BaZnF4 [Cmc21] / DFT (PBEsol) / computed bandgap energy: 4.6 eV
Mg4ZnO5 [Immm] / DFT (PBEsol) / electron band mass: 0.33 m0
Sb3AsP4 [P1] / PBE+D3(BJ) / average distance from Sb to its 3 nearest neighbors: 2.599 Å
ZnSiPAs, (11-20) thin film, thickness ≈ 8 Å, indices referred to the ordered cell / optB86b-vdW / CBM depth below vacuum: 5.0 eV
HfSi3O8 [#5], neutral Si interstitial (Si_i), 24-site supercell / HSE06@PBE / computed electronic gap between occupied and empty levels: 3.330 eV
W2Mo2Te3SSe4 [Pm] / r2SCAN+D3(BJ) / direction-averaged hole mass m_h (harmonic mean): 1.095 m0 / ΔE_mix vs. Pm WMoS2Se2 and Pm WMoTe2Se2: 11.90 meV atom⁻¹
face-centered cubic Pd (110), 9.6 Å thick layer / DFT (PBEsol) / specific surface energy: 2.0 J m-2; vs expt.: Pd (fcc, Fm-3m): mean surface energy 2.1 J/m²
GaCl2 (001) [#52], 4.7 Å thick layer / PET-OMat-S (machine-learned potential) / specific surface energy: 0.0 J m-2
BiIn3O6 [#146], neutral In vacancy (V_In) (site 1 of 3), supercell size: 30 atoms, reference: pure elements / PET-OMat-S (machine-learned potential) / E_f: 5.4 eV
CdZnSSe [#160], Te dopant on a Se site (Te_Se), 1 out of 7 / PBE0@PBE / computed maximum gap around the Fermi energy: 2.907 eV / computed electronic gap between occupied and empty levels: 2.907 eV; vs expt.: Cd0.5Zn0.5S0.5Se0.5 (wurtzite, P63mc): band gap 2.45 eV (film, 300 K, optical transmission)
C4As3PTe2, two-dimensional crystal / DFT (PBE) (remark: doubtful: it includes the strain energy of another functional's geometry) / enthalpy of formation: 0.9 eV atom⁻¹
CaCd2C3N6 [C2/m], (010) surface, 5.3 Å film / SCAN / computed bandgap energy: 2.7 eV
beta-V2O5 [#11] / PBE+D3(BJ) / direction-averaged hole mass m_h (harmonic mean): 2.691 m0
Ta [#229] / DFT (PBEsol) / atomic volume: 18 A^3/atom; vs expt.: volume 18.01 Å³/atom (diffraction)
ordered AlP0.5As0.5 (11-20) [#156], 5.9 Å thick layer / hybrid DFT (HSE06) / computed bandgap energy: 1.8 eV
ordered Si0.5Ge0.5 [#45], neutral Ge interstitial (Ge_i), 32-atom simulation cell, Si-rich chemical potentials / DFT (PBEsol) / E_f: 2.3 eV
ordered W0.5Mo0.5Si2 [#12] / MACE-MPA-0 (machine-learned potential) / atomic volume: 14 A^3/atom
NaBH4 [P42/nmc], (001) surface, 14.5 Å film / DFT (r2SCAN) (remark: doubtful: it includes the strain energy of another functional's geometry) / specific surface energy: 0.2 J m-2
AlNbO4 [#30] / DFT (PBEsol) / bulk modulus B: 200 GPa
Hf2TiN3 (10-10) [#164], 10.9 Å thick layer / DFT (PBE) / DOS within ~0.2 eV of E_F: 0.380 states/eV per atom
SrCa2AsBr3 [P4/mmm] / PET-OMat-S (machine-learned potential) / enthalpy of formation: -1.9 eV atom⁻¹
PtHgIn [#156] / optB86b-vdW / DOS within ~0.4 eV of E_F: 0.376 states/eV per atom
Cd2ZnTe3 [#44] / DFT (PBEsol) / computed maximum gap around the Fermi energy: 0.760 eV / computed electronic gap between occupied and empty levels: 0.760 eV
ordered Sn0.25Si0.75O2 [#12], neutral O vacancy (V_O) (next to 2 Si and 1 Sn), supercell size: 48 atoms, reference: pure elements / DFT (PBEsol) / E_f: 4.7 eV
beta-FeB (001), 5.9 Å thick layer / DFT (PBEsol) / DOS within ~0.2 eV of E_F: 0.608 states/eV per atom / spin polarisation near the Fermi level: -50.22 % / maximum atom-resolved spin moment: 1.936 μ_B
CrSi (001) [#198], 9.1 Å thick layer / DFT (PBEsol) (remark: doubtful) / mean nearest-neighbour (NN) spacing: 2.312 Å / height difference between the highest and lowest nuclei in the film: 7.715 Å / shortest interatomic contact: 2.226 Å
Se [Pbam] / DFT-LDA / DOS within ~0.2 eV of E_F: 0.499 states/eV per atom
NaLaAg2Zn2 (010) [#8], 7.0 Å thick layer / DFT (PBEsol) / workfunction: 3.4 eV
Cu [Fm-3m] / DFT (PBE) / DOS within ~0.4 eV of E_F: 0.317 states/eV per atom / polarization-averaged intraband plasma energy: 9.224 eV / direction-averaged ρλ: 6.587 10⁻¹⁶ Ω m²; vs expt.: plasma energy 9.3 eV (bulk, Drude parameter)
antifluorite Li2O (110), 14.7 Å thick layer / DFT (PBE) / CBM depth below vacuum: 1.4 eV
MgPb2O3 [P4mm], As substituting for O (site 3 of 3), 8.33% As / rev-vdW-DF2 / unit-cell parameter c: 14.20 Å / average nearest-neighbor distance at the 2-coordinate dopant site: 2.601 Å / volume change per atom: 5.564 %
SnGe3Si2N8 [Pm], neutral N vacancy (site 8 of 8), 28-atom cell / DFT (PBE) / maximum displacement of a host atom from its unrelaxed position: 0.188 Å